- ordered Si0.5Ge0.5 [P3m1, no. 156], at 6 GPa: r²SCAN (remark: without LO-TO splitting) top zone-centre optical mode 441 cm^-1 [expt.: Si0.5Ge0.5 (diamond-type random alloy, Fd-3m): highest zone-centre phonon = 490 cm⁻¹ (film, 300 K, Raman scattering)]
- In3AlP3N [Pmm2]: GGA-PBEsol (remark: without LO-TO splitting) top zone-centre optical mode 471 cm^-1
- RbPbSbCl6 [P312, no. 149], at 0.5 GPa: GGA-PBEsol (remark: without LO-TO splitting) top zone-centre optical mode 244 cm^-1
- SrCaZn [P4/nmm, no. 129]: r²SCAN (remark: without LO-TO splitting) top zone-centre optical mode 211 cm^-1
- GdVO4 [I41/amd]: HSE (remark: without LO-TO splitting) top zone-centre optical mode 929 cm^-1 [expt.: highest zone-centre phonon = 884 cm⁻¹ (Raman)]
- Ti2BN [Cmcm], +2.25% shear strain between [100] and [010]: r²SCAN (remark: without LO-TO splitting) top zone-centre optical mode 808 cm^-1
- cubic CaSiO3 perovskite, +1.5% biaxial strain in the (110) plane: GGA-PBEsol (remark: without LO-TO splitting) top zone-centre optical mode 717 cm^-1
- KRhF6 [R-3, no. 148], at 5 GPa: PET-OMat-S (machine-learned potential) (remark: without LO-TO splitting) top zone-centre optical mode 625 cm^-1